Ta3As (C2/c): calculated and measured properties

### Volume
| source | value | notes |
|---|---|---|
| expt. | 17.00 Å³/atom | diffraction |
| DFT (r2SCAN) | 17.12 Å³/atom | calculated |